When BaRhCoP2 (I-4m2) is calculated with SevenNet-0 (machine-learned potential), the modulus of rigidity (Hill average) is 24.04 GPa, the E<sub>VRH</sub> is 64.74 GPa, the elastic tensor component C<sub>11</sub> is 123.6 GPa, the elastic tensor component C<sub>12</sub> is 58.92 GPa, the elastic tensor component C<sub>13</sub> is 49.65 GPa and the elastic tensor component C<sub>33</sub> is 84.00 GPa.

We ran HSE06 hybrid DFT on AgYGaSn (Pmmm) (remark: doubtful: it includes the strain energy of another functional's geometry) and found that its enthalpy of formation is -0.48 eV atom⁻¹.

When Ca2La4Pb2ON (I4/mmm) is calculated with r2SCAN meta-GGA, the calculated density is 6.996 g/cm³, the average nearest-neighbor distance is 2.702 Å, the length of lattice vector a is 7.195 Å, the cell parameter along the c axis is 9.905 Å and the mean Pb-site bond distance (CN = 12) is 3.566 Å.

When orthorhombic Sc<sub>2</sub>HfN<sub>2</sub> (#71) is calculated with GGA-PBEsol, the volume per atom is 13.6 Å^3/atom.

We ran GGA-PBEsol on Ir2 Sc1 Ta1 (Cmmm, No. 65) and found that its Voigt-Reuss-Hill Poisson ratio ν<sub>VRH</sub> is 0.342, its polycrystalline longitudinal sound velocity is 4.683 km s⁻¹, its aggregate shear-wave velocity V<sub>S</sub> is 2.294 km s⁻¹ and its elastic-constant Debye temperature T<sub>D</sub> is 304.5 K.

When Sr2ThLi2Se5 (C2/m) is calculated with r2SCAN meta-GGA, the average distance from the Se site to its first coordination shell is 2.996 Å.

We ran r2SCAN meta-GGA on tetragonal ScNbIn (#107) and found that its DOS near E<sub>F</sub> (about ±0.2 eV) is 0.734 states/eV per atom, its ⟨v<sub>F</sub>⟩ is 2.809 10⁵ m/s, its free-carrier plasma energy averaged over all directions is 3.118 eV, its unscreened plasma energy in the basal plane is 3.757 eV, its c-axis Drude plasma frequency is 0.971 eV and its orientationally averaged ρλ figure of merit is 18.09 10⁻¹⁶ Ω m².

We ran r2SCAN+SOC on tetragonal MnZnSi (#129) (remark: not the ground state) and found that its calculated energy gap is 0.00 eV.

We ran r2SCAN meta-GGA on barium monoferrite (BaFe2S4) (I4/m) (remark: without LO-TO splitting) and found that its highest optical phonon frequency at Γ is 400 cm-1.

When tetragonal CaRu<sub>2</sub>SiGe (#107) is calculated with HISS (remark: without LO-TO splitting), the highest optical phonon frequency at Γ is 408 cm-1.

We ran mBJ on cubic SrZrRhAl (#216) and found that its hole eff. mass (directional harmonic avg.) is 0.264 m_e.

We ran HSE06 hybrid DFT on rhombohedral BiGaF<sub>6</sub> (#148) and found that its length of lattice vector a is 5.640 Å, its cell parameter along the c axis is 14.39 Å, its calculated density is 4.934 g/cm³, its average nearest-neighbor distance is 1.943 Å, its distance from bismuth to the closest atom in its first coordination shell is 2.266 Å and its first-shell Bi bond distance (max.) is 2.266 Å.

We ran r2SCAN meta-GGA on rhombohedral In<sub>2</sub>Al<sub>2</sub>As<sub>3</sub>Bi (#160) (remark: without LO-TO splitting) and found that its highest optical phonon frequency at Γ is 351 cm-1.

When tetragonal Mn<sub>2</sub>CoZn (#99) is calculated with r2SCAN meta-GGA, the volume per atom is 13.5 Å^3/atom.

When triclinic InFeF<sub>6</sub> (#2) (uniaxial [11-20] strain of -1%) is calculated with HSE06 hybrid DFT, the calculated energy gap is 5.11 eV.

We ran AM05 on V (Im-3m) (-0.75% uniaxial strain along [111]) and found that its ⟨v<sub>F</sub>⟩ is 4.070 10⁵ m/s, its free-carrier plasma energy averaged over all directions is 8.420 eV, its unscreened plasma energy in the basal plane is 8.421 eV, its c-axis Drude plasma frequency is 8.418 eV, its orientationally averaged ρλ figure of merit is 3.386 10⁻¹⁶ Ω m² and its bulk resistivity × MFP, basal plane is 3.378 10⁻¹⁶ Ω m². Experiment gives unstrained V (Im-3m) a plasma energy of 4.92 eV (from infrared Drude fit, optical) and a plasma energy of 4.9 eV (295 K, Drude fit).